First-principles data

crystal; space group; case; method; remark; result; experiment
LaSBr; P4/nmm; -; HSE06+D3(BJ); -; computed E_g^dir 3.963 eV; -
CdMg2S2Se; Imm2; -; WC; -; computed E_g^dir 1.881 eV; -
ScZr₃Al₂; P-4m2; -; r2SCAN; -; bulk resistivity at room temperature 56.5 μΩ cm; -
ordered MgS₀.₆Se₀.₂Te₀.₂; R3m; -; r2SCAN+D3(BJ)-ATM; -; formation energy per atom -1.48 eV atom⁻¹; -
TiTa₃; C2/m; -; HSE06; -; atomic volume 17.8 A^3/atom; -
LiCu2Si; Fm-3m; -; PET-OMAD-S (machine-learned potential); without LO-TO splitting; highest optical phonon frequency at Γ 440 cm-1; -
LaTi₂PdRh; I4mm; -; RPA@r2SCAN; -; formation energy per atom -0.51 eV atom⁻¹; -
Ni₇Al; I4/mmm; +1.5% biaxial strain in the (100) plane, other dimensions held; r2SCAN; -; "mean density of states in a window of roughly ±0.2 eV centred on E_F 0.950 states/eV per atom; spin polarization near the Fermi level -58.76 %; max. atomic spin moment m_s 0.778 μ_B; energy relative to the unstrained structure 6.352 meV/atom; mean in-plane stress (negative in compression) 6.178 GPa"; -
Y3RhZn2; P4/mmm; -; MACE-MPA-0 (machine-learned potential); -; "second-order elastic constant C44 33.28 GPa; Poisson's ratio (Voigt–Reuss–Hill average) 0.297; aggregate compressional wave velocity V_P 4.220 km s⁻¹; S-wave velocity of the polycrystalline material 2.269 km s⁻¹; elastic Debye temperature θ_D 269.3 K"; -
NiSnSb; Pmn2₁; -; PBEsol; without LO-TO splitting; highest optical phonon frequency at Γ 245 cm-1; -
InAl₂N₃; Imm2; +1.2% biaxial strain in the (001) plane; HSE06; -; computed E_gap 2.95 eV; -
InGa2Al3Sb6; Pmm2; -; MS-PBEl; -; direction-averaged hole mass m_h (harmonic mean) 0.229 m0; -
CrSn₄; Im-3m; -; r2SCAN; -; net spin moment 0.61 μB/atom; -
ordered Zn₀.₂Cd₀.₈S₀.₄Se₀.₆; Imm2; -; PBEsol; -; atomic volume 25.5 A^3/atom; -
Ce₂TeH₄; R-3m; -; PBEsol; -; "mean density of states in a window of roughly ±0.2 eV centred on E_F 1.990 states/eV per atom; spin polarization near the Fermi level 94.38 %; Hill shear modulus 44.03 GPa; Young's modulus E in the Hill approximation 109.4 GPa; second-order elastic constant C11 146.7 GPa; second-order elastic constant C12 42.10 GPa"; -
B₄P₂AsSb; Pmm2; at 20 GPa; r2SCAN; -; atomic volume 12.2 A^3/atom; -
Mg₂CdPt₃Zn₂; Immm; -; SevenNet-0 (machine-learned potential); without LO-TO splitting; highest optical phonon frequency at Γ 240 cm-1; -
MgNb₂B₆; P6/mmm; -; r2SCAN; without LO-TO splitting; highest optical phonon frequency at Γ 871 cm-1; -
ScRuCo₂C; P4/mmm; -1% biaxial strain in the (001) plane; r2SCAN; -; lowest Γ-point phonon frequency excluding acoustic modes (imaginary reported as negative) 150.4 cm-1; -
HgBeS2; Cm; -; HSE06; -; lowest Γ-point phonon frequency excluding acoustic modes (imaginary reported as negative) 26.80 cm-1; -
K₂TlVSe₄; I-42m; +1% uniaxial strain along [001]; HSE06; -; computed E_gap 2.19 eV; -
ordered In₀.₂₅Ga₀.₇₅Te₀.₇₅S₀.₂₅; P3m1; at 1 GPa; r2SCAN+D3(BJ); -; "unit-cell edge length a 3.999 Å; c 16.43 Å; ρ 5.392 g cm⁻³; mean nearest-neighbour distance 2.554 Å; minimum first-shell distance around In 2.549 Å; first-shell In bond distance (max.) 2.601 Å"; -
Sr₂CaS₃; P-3m1; -; PBEsol; -; computed E_gap 2.22 eV; -
ordered Hg₀.₆Zn₀.₄S; Imm2; -; r2SCAN; -; "ρ 6.394 g cm⁻³; mean nearest-neighbour distance 2.403 Å; unit-cell edge length a 3.997 Å; lattice parameter b 20.11 Å; c 5.769 Å; average nearest-neighbor distance at the 4-coordinate S site 2.474 Å"; -
MgY₂HfO₆; R-3; -; HSE06+BSE; -; 589 nm refractive index with excitonic contributions included 2.096; -
TaB; Cmcm; -0.75% uniaxial strain along [001]; HSE06; -; atomic volume 11.1 A^3/atom; unstrained TaB (Cmcm): volume = 11.21 Å³/atom (diffraction)
TiRh; Cmcm; on the lattice of VRh; r2SCAN; -; bulk resistivity at room temperature 24.1 μΩ cm; -
TiMo₂NbC₂; Pm; -; MACE-MPA-0 (machine-learned potential); -; atomic volume 12.9 A^3/atom; -
RuRh3; P4/mmm; -; PET-OMat-S (machine-learned potential); -; formation energy per atom 0.01 eV atom⁻¹; -
Y3Cu3SiGe2; P-62m; -; PBEsol; -; formation energy per atom -0.69 eV atom⁻¹; -
rutile CrO₂; P4₂/mnm; -; HSE06; not the ground state; net spin moment 0.00 μB/atom; saturation moment per atom = 0.67 μB (rutile, 0 K)
Na₂ZnO₂; I4/mmm; -; OFR2; -; computed E_g^dir 1.965 eV; -